Computed values

Task: estimate the r2SCAN result for Ti$_{2}$C (Fd$\bar{3}$m).
Answer: resistivity at 300 K of a square wire 8 nm wide in r2SCAN, with any correction for spin-orbit coupling 47.9 μΩ cm, Drude lifetime of the electrons at 300 K in r2SCAN, with any correction for spin-orbit coupling 24.0 fs, phonon-limited resistivity at 77 K by Ziman's formula in r2SCAN, with any correction for spin-orbit coupling 1.91 μΩ cm, plasma energy in r2SCAN, with any correction for spin-orbit coupling 2.73 eV, rise of the phonon-limited resistivity with temperature at 300 K in r2SCAN, with any correction for spin-orbit coupling 0.445 % per K and ratio of the highest to the lowest resistivity by direction in r2SCAN, with any correction for spin-orbit coupling 1.00

Q: What does HSE06 give for Zn$_{2}$Ge$_{2}$AsP$_{3}$ (C2)?
A: The formation energy is -0.26 eV per atom.

Task: estimate the r2SCAN result for KCuZrSe$_{3}$ (Cmcm).
Answer: formation energy -1.33 eV per atom

Q: What does r2SCAN give for AgIn$_{3}$As$_{2}$Se$_{2}$ (P$\bar{4}$m2)?
A: The volume is 28.3 Å³ per atom.

Task: estimate the r2SCAN result for Er$_{2}$GeO$_{5}$ (P2$_{1}$/c).
Answer: shear modulus 56 GPa and Young's modulus 146 GPa

Q: What does r2SCAN give for smithsonite (ZnCO$_{3}$)?
A: The bulk modulus is 136 GPa.
In experiments on it, the bulk modulus is 124 GPa (compression equation of state).

Q: What does r2SCAN give for CaLa$_{2}$Bi$_{2}$ (P4/mbm)?
A: The bulk modulus is 48 GPa.

Task: estimate the HSE06 result for DyAlCO (R$\bar{3}$m) (remark: 4f levels left out).
Answer: calculated band gap 1.16 eV

Q: What does AMSET without the carriers' screening of phonons (r2SCAN's bands fitted to HSE06's, with spin-orbit coupling) give for La$_{2}$HgS$_{4}$ (C2/m)?
A: The share of polar phonons in the pure crystal's scattering of holes at 900 K is 93 %, the ratio of the best axis's peak power factor with holes at 900 K by AMSET to the worst axis's at that doping is 2.7, the peak power factor with holes at 900 K by AMSET along the best axis is 2.2 μW/(cm K²), the conductivity with 10¹⁹ holes per cm³ at 900 K by AMSET is 1 S/cm and the mobility with 10¹⁹ holes per cm³ at 900 K by AMSET is 0.0 cm²/(V s).

Task: estimate the DD-r2SCANH with spin-orbit coupling result for ZnIn2S4 (R3m).
Answer: excess of the least direct gap over the band gap by DD-r2SCANH 0.00 eV

Q: What does Boltzmann equation in r2SCAN, with Ca's mass set to 24.3 give for CaBe$_{2}$As$_{2}$ (P$\bar{3}$m1) (temperature: 300, mass of: Ca, mass: 24.3)?
A: The share of the lattice thermal conductivity that is tunnelling between modes at 300 K by the Boltzmann equation in r2SCAN, with one element's mass changed is 0.38 %, the share of the heat-carrying phonons' scattering that is by four-phonon collisions at 300 K by the Boltzmann equation in r2SCAN, with one element's mass changed is 8.4 %, the free path beyond which half of the heat is carried at 300 K by the Boltzmann equation in r2SCAN, with one element's mass changed is 51.8 nm, the lattice thermal conductivity along a at 300 K by the Boltzmann equation in r2SCAN, with one element's mass changed is 27.56 W/(m K), the lattice thermal conductivity along b at 300 K by the Boltzmann equation in r2SCAN, with one element's mass changed is 27.56 W/(m K) and the lattice thermal conductivity along c at 300 K by the Boltzmann equation in r2SCAN, with one element's mass changed is 14.69 W/(m K).

Task: estimate the r2SCAN+rVV10 result for ZrP$_{2}$Se$_{6}$ (R3).
Answer: bulk modulus 18 GPa

Q: What does r2SCAN+rVV10 give for Cu$_{2}$BeSiS$_{4}$ (I$\bar{4}$)?
A: The shear modulus is 48 GPa and the Young's modulus is 123 GPa.

Task: estimate the r2SCAN+rVV10 result for ZnCo2S4 (Fd-3m).
Answer: calculated least direct gap 1.18 eV

Q: What does r2SCAN give for the (210) surface of TiCr2 (Fd-3m) (no spin)?
A: The surface energy is 3.37 J/m².

Q: What does r2SCAN give for Er$_{2}$GeSi$_{2}$ (Immm) (remark: 4f moments left out)?
A: The net magnetic moment is 0.00 μB per atom.

Task: estimate the r2SCAN+rVV10 result for Y5CuTe4 (I4/m).
Answer: shear modulus 36 GPa and Young's modulus 90 GPa

Q: What does HSE06 give for MgBe$_{2}$Te$_{3}$ (Cmc2$_{1}$)?
A: The net magnetic moment is 0.00 μB per atom.

Task: estimate the the Boltzmann equation for a metal (on r2SCAN's electron-phonon coupling, with PBEsol's spin-orbit correction) result for Ta$_{2}$BC (Cmcm).
Answer: mean free path of electrons at 300 K in r2SCAN, with any correction for spin-orbit coupling 4.6 nm, phonon-limited resistivity at 300 K in r2SCAN, with any correction for spin-orbit coupling 35.44 μΩ cm, resistivity at 300 K of a square wire 8 nm wide in r2SCAN, with any correction for spin-orbit coupling 41.4 μΩ cm, Drude lifetime of the electrons at 300 K in r2SCAN, with any correction for spin-orbit coupling 5.8 fs, ratio of the highest to the lowest resistivity by direction 1.40 and phonon-limited resistivity at 300 K along the best direction 30.24 μΩ cm

Task: estimate the r2SCAN result for TlPr$_{3}$O$_{6}$ (Cmc2$_{1}$).
Answer: bulk modulus 123 GPa

Task: estimate the r2SCAN result for chalcopyrite CdSiAs$_{2}$ (I$\bar{4}$2d).
Answer: volume 23.9 Å³ per atom

Q: What does r2SCAN+U give for BaMnO2I (Cmcm)?
A: The shear modulus is 21 GPa and the Young's modulus is 53 GPa.

Q: What does r2SCAN+rVV10 give for In$_{2}$AlP$_{3}$ (I$\bar{4}$m2)?
A: The density is 4.09 g/cm³, the energy above competing phases is 15 meV/atom and the cohesive energy is 3.75 eV/atom.

Q: What does HSE06 give for Cu$_{3}$VTe$_{2}$Se$_{2}$ (Cmm2)?
A: The calculated least direct gap is 1.54 eV.

Task: estimate the HSE06 result for SrGaSbO$_{5}$ (P$\bar{1}$) (temperature: 300).
Answer: lattice thermal conductivity along c at 300 K by the Boltzmann equation in HSE06 5.72 W/(m K)

Q: What does r2SCAN give for Ca2ScNbO6 (P21/c) (temperature: 300)?
A: The lattice thermal conductivity along c at 300 K by the Boltzmann equation in r2SCAN is 5.22 W/(m K).

Task: estimate the r2SCAN+rVV10 result for the (001) surface of YPt7Al2 (I4/mmm).
Answer: surface energy 2.19 J/m²

Task: estimate the HSE06 result for LiSmSe₂ (R3̄m) (remark: 4f levels left out).
Answer: calculated least direct gap 3.30 eV

Q: What does vdW-DF3-opt2 give for Pt2InSe3 (P-3m1)?
A: The density is 9.55 g/cm³, the energy above competing phases is -12 meV/atom and the states at Fermi level is 0.23 per eV per atom.

Task: estimate the r2SCAN result for YZr$_{2}$N$_{3}$ (P$\bar{3}$m1).
Answer: shear modulus 157 GPa and Young's modulus 385 GPa

Q: What does r2SCAN give for Li2SnS3 (Cc)?
A: The volume is 22.2 Å³ per atom.
In experiments on Li2SnS3 (C2/c), the volume is 18.06 Å³/atom (296 K, diffraction).

Q: What does r2SCAN give for L10 TiAl?
A: The width of the hyperbolic range of photon energy is 0.00 eV, the chroma C* is 1, the lightness L* is 76.1, the redness a* is 1, the yellowness b* is 0.0 and the least plasma energy over polarisations is 3.69 eV.